Within DFT (LDA), BaCaCuGe<sub>3</sub>Zn<sub>4</sub> in #25 (1 + 1 superlattice) is found to have a cell volume per atom of 18.5 A^3/atom.
Within DFT-PBEsol, CaCoAuGe2 in I-4m2 is found to have an electronic DOS in a window of about ±0.4 eV centered on the Fermi energy of 0.590 states/eV per atom, a spin polarization ratio near the Fermi energy of -20.09 %, a Voigt–Reuss–Hill shear modulus of 41.26 GPa, an E<sub>VRH</sub> of 108.1 GPa, a second-order elastic constant C<sub>11</sub> of 143.2 GPa and a second-order elastic constant C<sub>12</sub> of 50.28 GPa.
Within DFT (r2SCAN), InScTe<sub>2</sub> in #164 (3 + 3 superlattice) is found to have a ΔH<sub>f</sub> of -0.91 eV/atom.
Within r²SCAN+rVV10+SOC, a sheet of ClCrS (two layers, turned 180°, Cl over Cr) (remark: doubtful) is found to have an ionization energy of 6.99 eV.
Within r²SCAN+D3(BJ), CuFS in #12 (remark: doubtful) is found to have a cell length a of 4.693 Å.
Within hybrid DFT (HSE06), CaYSeS in P4mm (4 + 4 superlattice) is found to have a theoretical band gap of 0.00 eV.
Within DFT (r2SCAN), a sheet of AsSe<sub>3</sub>Sn (two layers, turned 180°, Se over a deeper Se) is found to have a workfunction of 5.12 eV.
Ag<sub>2</sub>AsPSn in #10 (1 + 1 superlattice) was studied in WC (remark: doubtful: the k-mesh, or the interpolation on it, may be too coarse), where its electronic DOS in a window of about ±0.4 eV centered on the Fermi energy equals 0.404 states/eV per atom.
IrNiP<sub>2</sub>Ta<sub>2</sub> in #11 (4 + 4 superlattice) was studied in DFT (r2SCAN), where its Ir–neighbour distance averaged over the 12 closest atoms equals 2.723 Å and its Ni–neighbour distance averaged over the 12 closest atoms equals 2.650 Å.
Within DFT (r2SCAN), Nb2Ir3Ru3 in P-6m2 (1 + 1 superlattice) is found to have a density of 15.09 g/cm³, an average distance from each atom to its closest neighbor of 2.727 Å, a cell length a of 5.525 Å, a c-axis length of 4.437 Å, a Ru–neighbour distance averaged over the 12 closest atoms of 2.745 Å and an Ir–neighbour distance averaged over the 12 closest atoms of 2.746 Å.
LaAlTe2 in Pm was studied in DFT (r2SCAN), where its cell length a equals 4.516 Å, its cell length b equals 4.420 Å, its c-axis length equals 6.357 Å, its density equals 5.879 g/cm³, its average distance from each atom to its closest neighbor equals 2.872 Å and its ∠(a, c) of the conventional cell equals 110.4 °.
Within DFT (r2SCAN), Pd<sub>3</sub>Se in #63 is found to have a ΔH<sub>f</sub> of -0.20 eV/atom.
B<sub>2</sub>Ir<sub>2</sub>Sr in #70 was studied in SCAN, where its electronic DOS in a window of about ±0.4 eV centered on the Fermi energy equals 0.183 states/eV per atom.
Experiment gives Mg2Si (Fm-3m) a formation enthalpy of -67 kJ/mol. Within hybrid DFT (HSE06), Mg<sub>2</sub>Si in #225 is found to have a ΔH<sub>f</sub> of -0.19 eV/atom.
A sheet of Ca<sub>2</sub>In<sub>2</sub>S<sub>5</sub> (two layers, parallel, S over In) was studied in rVV10, where its ionization energy equals 5.79 eV.
ScSe in #194 was studied in DFT (r2SCAN), where its ΔH<sub>f</sub> equals -1.84 eV/atom.
AgTi<sub>2</sub>Zr<sub>2</sub> in #65 (1 + 1 superlattice) was studied in r²SCAN+D3(BJ), where its ΔH<sub>f</sub> equals 0.02 eV/atom.
Experiment gives NNb (δ, cubic, Fm-3m) a band gap of 0 eV (a metal, no gap). Within DFT (r2SCAN), NNb in #189 is found to have a theoretical band gap of 0.00 eV.
Cr2As in Fm-3m was studied in DFT (LDA) (remark: not the ground state), where its ΔH<sub>f</sub> equals 0.38 eV/atom.
Within DFT (r2SCAN), chalcopyrite GeMgSb<sub>2</sub> is found to have an average electron effective mass of 0.07 mₑ.
C<sub>2</sub>InLu<sub>6</sub>Pb in #123 (2 + 2 superlattice) was studied in DFT-PBEsol, where its cell volume per atom equals 21.0 A^3/atom.
CoRu in #51 was studied in DFT-PBEsol, where its magnetic moment per atom equals 0.28 μ_B/atom.
Within DFT-PBEsol, O<sub>2</sub>Pb<sub>3</sub>Sn<sub>2</sub>Sr<sub>3</sub> in #166 (1 + 1 superlattice) is found to have a bulk modulus of 52 GPa.
Within PET-OMat-S (machine-learned potential), Cr<sub>3</sub>Mo<sub>3</sub>Si<sub>2</sub> in #148 (2 + 2 superlattice) is found to have a bulk modulus of 232 GPa.
AgAuF<sub>4</sub> in #47 (1 + 1 superlattice) was studied in r²SCAN+D3(BJ), where its electronic DOS in a window of about ±0.4 eV centered on the Fermi energy equals 0.426 states/eV per atom.
AlFe<sub>2</sub>GaIr<sub>2</sub>Ti<sub>2</sub> in #115 (2 + 2 superlattice) was studied in vdW-DF-cx (remark: doubtful: the gap is so narrow that the bands may be crossed or inverted), where its theoretical band gap equals 0.03 eV.
CoMnNi<sub>2</sub> in #123 was studied in DFT-PBEsol, where its theoretical band gap equals 0.00 eV.
Within DFT (LDA), AlNbTaW in #99 (1 + 1 superlattice) is found to have an electronic DOS in a window of about ±0.4 eV centered on the Fermi energy of 0.668 states/eV per atom.
Within DFT-PBEsol, Co<sub>2</sub>Fe<sub>4</sub>GeSi in #115 (1 + 1 superlattice) is found to have a ΔH<sub>f</sub> of -0.32 eV/atom.
CuRhZr<sub>2</sub> in #65 (2 + 2 superlattice) was studied in BEEF-vdW (remark: doubtful), where its magnetic moment per atom equals 0.04 μ_B/atom.
Within PET-MAD-S 1.6 (machine-learned potential), CuIrAl10 in Pmmm (2 + 2 superlattice) is found to have a cell volume per atom of 15.2 A^3/atom.
Within hybrid DFT (HSE06), MgMnO<sub>8</sub>W<sub>2</sub> in #2 (2 + 2 superlattice) (remark: not the ground state) is found to have a magnetic moment per atom of 0.42 μ_B/atom.